| Formula | Symmetry | Case | Method | Result | measured |
|---|---|---|---|---|---|
| trigonal Li2SnF6 (lithium hexafluorostannate) | P-31m, No. 162 | uniaxial [11-20] strain of +1%, laterally clamped | r²SCAN | ΔE vs. the undeformed cell 0.358 meV per atom; stress along the uniaxial loading direction (positive for tension) 1.086 GPa | - |
| tetragonal CoNiRhAl | I-4m2, No. 119 | - | LAK | density of states within about 0.2 eV of the Fermi energy 0.636 states/eV per atom; average band velocity magnitude at EF 3.577 10⁵ m/s; spin polarization P close to the Fermi level -59.63 %; highest spin magnetic moment among all atomic sites 1.937 μB | - |
| trigonal ScVS2Se2 | P3m1, No. 156 | - | LDA | density of states within about 0.2 eV of the Fermi energy 0.528 states/eV per atom; spin polarization P close to the Fermi level -14.56 %; highest spin magnetic moment among all atomic sites 0.724 μB | - |
| cuprite cuprous oxide | - | biaxial ε∥ = +2.4%, (110) plane | rigid-ion Morse (force field) | cell volume per atom 13 Å3/atom | unstrained Cu2O (Pn-3m): volume 12.96 Å³/atom (diffraction) |
| InAl3O6 | R32 | -1% biaxial strain in the (0001) plane | PET-OMAD-S+D3(BJ) (machine-learned potential) | ΔE vs. the undeformed cell 2.845 meV per atom; ⟨σ∥⟩ (tension positive) -4.947 GPa | - |
| trigonal SrCd2Sb2 | P-3m1, No. 164 | biaxial ε∥ = +0.75%, (10-10) plane | PET-OMat-S (machine-learned potential) | cell volume per atom 32 Å3/atom | unstrained SrCd2Sb2 (P-3m1): volume 30.04 Å³/atom (diffraction) |
| ferroelectric orthorhombic hafnium oxide | - | under biaxial strain of +2.4% in the (010) plane, other dimensions fixed | WC | conduction-band effective mass 1.84 m0 | - |
| GeSi4C5 | P3m1 | - | PBEsol | enthalpy of formation -0.1 eV/atom | - |